Calculations on MnFe5 (space group P2/m) with MEAM (force field) yield a volume of 11.8 Å³ per atom.
With GGA-PBEsol, we obtain for the (100) surface of Ni2TlS2 (space group I4/mmm) (5.6 Å film) a density of states within about 0.2 eV of the Fermi level of 0.871 states/eV per atom.
With GGA-PBE, we obtain for V_Zn (q = 0) (next to 3 S and 1 Se) in S1 Se2 Zn3 (space group #186) (relative to the pure elements, supercell of 36 atoms) a formation energy of 3.60 eV.
Calculations on Ag2 Li3 (space group #123) with PBE+D4 yield a density of states within about 0.2 eV of the Fermi level of 0.315 states/eV per atom.
Calculations on As_Se (site 2 of 3) in Pt2 Se6 Zr1 (space group #164) (1-in-24 replacement) with r2SCAN+D3(BJ) yield a lattice constant a of 3.746 Å, a lattice constant c of 16.47 Å, a mean distance from the doped site to its 3 nearest neighbours of 2.511 Å and a change in volume per atom of -1.077 %.
Calculations on Co3Pd2 (space group I4/mmm) with GGA-PBEsol yield a formation energy of 0.07 eV per atom.
Calculations on hawleyite (cadmium sulfide) with PET-MAD-S 1.6 (machine-learned potential) yield a volume of 25.4 Å³ per atom. Measurements on it find a volume of 24.81 Å³/atom (diffraction).
Calculations on Ca4AsSbO (space group I4mm) with GGA-PBEsol yield an elastic Debye temperature of 362.5 K.
With AM05, we obtain for dhcp aluminum (space group #194) (remark: doubtful) a density of states within about 0.4 eV of the Fermi level of 0.428 states/eV per atom.
With HSE, we obtain for a (10-10)-oriented surface of aluminum sulfide (Al2S3) (space group #167) (7.0 Å thin film) a calculated smallest direct gap of 3.301 eV. In experiments on bulk Al2S3 (P61), the band gap is 4.1 eV.
Calculations on a (100)-oriented surface of Al1 Ga2 Sb3 (space group #44) (4.3 Å thin film) with r²SCAN yield a surface energy of 0.49 J/m².
With PBE+D3, we obtain for a (010)-oriented surface of Al2 As1 P1 (space group #8) (4.0 Å thin film) an electron affinity of 3.53 eV.
With GGA-PBEsol, we obtain for a (11-20)-oriented surface of ilmenite cadmium metastannate (8.2 Å thin film) an ionization potential of 6.90 eV.
Calculations on Cu_Zn in Sn1 Te2 Zn1 (space group #160) (1-in-7 replacement) with PBE+D3 yield a calculated widest gap near the Fermi level of 0.314 eV and a calculated gap between filled and empty levels of 0.000 eV.
With GGA-PBEsol, we obtain for Bi_As (site 5 of 6) in Al1 As3 Ga2 (space group #156) (doped with 4.17% bismuth) a lattice constant a of 4.044 Å, a lattice constant c of 19.76 Å, a mean distance from the doped site to its 4 nearest neighbours of 2.634 Å and a change in volume per atom of 1.405 %.
With r²SCAN, we obtain for a (001)-oriented surface of scheelite-type sodium perrhenate (11.5 Å thin film) a surface energy of 0.24 J/m².